Simulation summary

When hexagonal PtV₃Ta₂ (space group P6₃/mmc, No. 194) is calculated with r2SCAN meta-GGA, the R(450 nm) is 59 %, the R(550 nm) is 60 %, the R(633 nm) is 59 % and the R(650 nm) is 59 %.

When Ba2Ag2Al3 (space group C2/m) is calculated with r2SCAN meta-GGA, the shear modulus is 14.4 GPa, the Young's modulus is 38.3 GPa, the Poisson's coefficient ν is 0.33, the theoretical density is 4.69 g/cm³, the B is 35.5 GPa and the A^U is 4.3.

When tetragonal Mo₄AmCeLi₂O₁₆ (space group P-4, No. 81) is calculated with r2SCAN+U, the modulus of the Ce atomic spin moment with SO coupling is 0.89 Bohr magnetons, the modulus of the Am atomic spin moment with SO coupling is 5.33 Bohr magnetons and the total spin magnetic moment with spin-orbit coupling is 6.83 μB per formula unit.

When tetragonal Al₆CrZr (space group P4/mmm, No. 123) is calculated with r2SCAN meta-GGA, the electric field gradient Vzz at Zr is -2.78 ×10²¹ V/m², the electric field gradient asymmetry η at the zirconium nucleus is 0.00, the absolute value of eQV_zz/h at the zirconium nucleus is 11.8 MHz, the max. NQR freq. (Zr) is 3.54 MHz, the electric field gradient Vzz at Cr is -2.38 ×10²¹ V/m² and the electric field gradient asymmetry η at the chromium nucleus is 0.00.

When triclinic C₁₅H₁₀O₂ (space group P-1, No. 2) is calculated with r2SCAN + spin-orbit coupling, the electronic band gap at the r2SCAN+SOC level is 2.16 eV.

We ran r2SCAN meta-GGA on hexagonal SnHf₄C₂S (space group P-6m2, No. 187) and found that its absorption cross section per unit volume of a small sphere in water from 400 to 700 nm is 16 μm²/μm³ and its absorption cross section per unit volume of a small sphere in water from 700 to 1350 nm is 5.6 μm²/μm³.

When rhombohedral In₃MgK₃Br₈ (space group R-3m, No. 166) is calculated with HSE06 hybrid DFT, the calculated smallest direct band-gap energy Eg,dir is 3.62 eV and the calculated band gap with SOC is 3.58 eV.

When monoclinic AcCeRb₂S₄ (space group P2/m, No. 10) is calculated with r2SCAN+rVV10, the minimum cerium–sulfur bond distance d_min is 2.89 Å, the minimum actinium–sulfur bond distance d_min is 2.98 Å and the minimum rubidium–sulfur bond distance d_min is 3.34 Å.

We ran r2SCAN meta-GGA on trigonal PaTh₂S₃ (space group P-3m1, No. 164) and found that its formation energy per atom is -1.93 eV atom⁻¹.

When tetragonal Ru₃W (space group I4/mmm, No. 139) is calculated with r2SCAN meta-GGA, the number of electrons in occupied 5d states per W atom is 4.8, the DOS-weighted average of E − EF over occupied W 5d states is -3.14 eV, the number of electrons in occupied 4d states per Ru atom is 7.2 and the DOS-weighted average of E − EF over occupied Ru 4d states is -2.97 eV.

We ran r2SCAN meta-GGA on hexagonal Hg₂Sr (space group P6/mmm, No. 191) and found that its ε2 at 0.5 eV excluding the intraband (Drude) term is 52, its ε2 at 0.75 eV excluding the intraband (Drude) term is 25, its ε2 at 1 eV excluding the intraband (Drude) term is 22, its ε2 at 1.25 eV excluding the intraband (Drude) term is 21, its ε2 at 1.5 eV excluding the intraband (Drude) term is 21 and its ε2 at 2 eV excluding the intraband (Drude) term is 13.

We ran r2SCAN+rVV10 on triclinic C₁₆H₁₄ClNO₃S (space group P1, No. 1) and found that its Bader volume averaged over C sites is 9.4 Å3, its Bader volume averaged over H sites is 6.2 Å3, its Bader volume averaged over O sites is 13.6 Å3, its Bader volume averaged over N sites is 15.7 Å3, its Bader volume averaged over S sites is 26.5 Å3 and its Bader volume averaged over Cl sites is 31.8 Å3.

When tetragonal VAmSrO₄ (space group I4mm, No. 107) is calculated with r2SCAN+U, the N(EF) including spin-orbit coupling is 0.60 per eV per atom.

When orthorhombic AlZnSr (space group Cmce, No. 64) is calculated with r2SCAN meta-GGA, the Bader volume averaged over Sr sites is 20.6 Å3, the Bader volume averaged over Zn sites is 28.7 Å3 and the Bader volume averaged over Al sites is 29.0 Å3.

When orthorhombic MnLi₂P₄O₁₂ (space group Pnma, No. 62) is calculated with r2SCAN+U shifted to the HSE06 gap, the RI (long-wavelength limit) is 1.60, the optical permittivity ε_opt is 2.54, the 589 nm refractive index is 1.61, the long-wavelength birefringence is 0.030, the refractive-index anisotropy at 589 nm is 0.031 and the Abbe number is 77.

When tetragonal Rh₂Sr₅Sb (space group I4/mcm, No. 140) is calculated with r2SCAN meta-GGA, the magnetization M is 0.07 μB/atom.

When orthorhombic YSr₃S₄ (space group Cmmm, No. 65) is calculated with r2SCAN+rVV10, the ε2 at 0.5 eV excluding the intraband (Drude) term is 0.10, the ε2 at 0.75 eV excluding the intraband (Drude) term is 0.05, the ε2 at 1 eV excluding the intraband (Drude) term is 1.6, the ε2 at 1.25 eV excluding the intraband (Drude) term is 0.90, the ε2 at 1.5 eV excluding the intraband (Drude) term is 0.50 and the ε2 at 2 eV excluding the intraband (Drude) term is 0.43.

When monoclinic Co₃EuO₆ (space group C2/m, No. 12) is calculated with r2SCAN+U, the Drude plasma frequency is 0.32 eV, the rms electron group velocity at EF is 0.56 ×10⁵ m/s, the ρλ is 320 ×10⁻¹⁶ Ω m², the ħω_p,min is 0.25 eV, the Drude plasma energy (maximum over directions) is 0.37 eV and the figure of merit ρλ along the optimal transport axis is 222 ×10⁻¹⁶ Ω m².

We ran r2SCAN+U on Co3MnO8 (space group P63mc) and found that its minimum cobalt–oxygen bond distance d_min is 1.84 Å and its minimum manganese–oxygen bond distance d_min is 1.89 Å.

We ran r2SCAN+U on RaMnP2O7 (space group P-1) and found that its formation energy per atom is -2.78 eV atom⁻¹.

When monoclinic CeRb₂O₃ (space group C2/m, No. 12) is calculated with HSE06 hybrid DFT, the calculated smallest direct band-gap energy Eg,dir is 4.03 eV and the calculated band gap with SOC is 3.94 eV.

We ran r2SCAN meta-GGA on Ca3PtIn3Si2 (space group P-62m) and found that its Drude plasma frequency is 3.23 eV, its rms electron group velocity at EF is 5.85 ×10⁵ m/s, its ρλ is 29.8 ×10⁻¹⁶ Ω m², its ħω_p,min is 3.22 eV, its Drude plasma energy (maximum over directions) is 3.26 eV and its figure of merit ρλ along the optimal transport axis is 26.2 ×10⁻¹⁶ Ω m².

We ran r2SCAN+rVV10 on CsPbIBr2 (space group P4/mbm) and found that its number of electrons in occupied 5p states per Cs atom is 6.0, its VBM-referenced center of mass of the occupied Cs 5p partial DOS is -7.93 eV, its number of electrons in occupied 6s states per Pb atom is 2.0, its VBM-referenced center of mass of the occupied Pb 6s partial DOS is -7.18 eV, its number of electrons in occupied 6p states per Pb atom is 1.5 and its number of electrons in occupied 5p states per I atom is 5.4.

When cubic ScKCs₂Br₆ (space group Fm-3m, No. 225) is calculated with r2SCAN+rVV10, the CBM effective mass is 3.20 m_e.

Measurements on (C4H4N2)(C6H2O4Cl2) (P-1) find a volume of 12.18 Å³/atom (230 K, diffraction). When triclinic (C₄H₄N₂)(C₆H₂O₄Cl₂) (space group P-1, No. 2) is calculated with r2SCAN+rVV10, the V/N is 11.3 Å³ per atom.

When orthorhombic Ir₆Sc₅Y (space group Cmmm, No. 65) is calculated with r2SCAN meta-GGA, the DOS at EF is 0.27 per eV per atom.

We ran r2SCAN meta-GGA on monoclinic Sc₆PTe₃Se₂ (space group C2/m, No. 12) and found that its absorption cross section per unit volume of a small sphere in water from 400 to 700 nm is 16 μm²/μm³ and its absorption cross section per unit volume of a small sphere in water from 700 to 1350 nm is 10 μm²/μm³.

When monoclinic Sn₃Se₂S₂ (space group C2/m, No. 12) is calculated with r2SCAN+rVV10, the calculated energy gap is 0.41 eV.

We ran r2SCAN meta-GGA on monoclinic ZnLa₂Ge₂ (space group C2/m, No. 12) and found that its N_5d(EF) of La in states/(eV·La atom) is 0.76, its N_4f(EF) of La in states/(eV·La atom) is 0.061, its N_3d(EF) of Zn in states/(eV·Zn atom) is 0.009, its N_4s(EF) of Ge in states/(eV·Ge atom) is 0.009 and its N_4p(EF) of Ge in states/(eV·Ge atom) is 0.13.

When tetragonal Co₅HfY₄ (space group P4/mmm, No. 123) is calculated with r2SCAN meta-GGA, the number of electrons in occupied 4d states per Y atom is 2.3, the DOS-weighted average of E − EF over occupied Y 4d states is -1.75 eV, the number of electrons in occupied 5d states per Hf atom is 3.2, the DOS-weighted average of E − EF over occupied Hf 5d states is -2.16 eV, the number of electrons in occupied 3d states per Co atom is 7.8 and the DOS-weighted average of E − EF over occupied Co 3d states is -1.73 eV.

When vacancy-ordered double perovskite cesium hafnium iodide is calculated with r2SCAN+rVV10, the calculated energy gap is 2.41 eV.

We ran r2SCAN meta-GGA on trigonal Zn₆AuHf₂ (space group P-3m1, No. 164) and found that its Drude plasma frequency is 4.37 eV, its rms electron group velocity at EF is 4.77 ×10⁵ m/s, its ρλ is 13.1 ×10⁻¹⁶ Ω m², its ħω_p,min is 4.27 eV, its Drude plasma energy (maximum over directions) is 4.55 eV and its figure of merit ρλ along the optimal transport axis is 12.1 ×10⁻¹⁶ Ω m².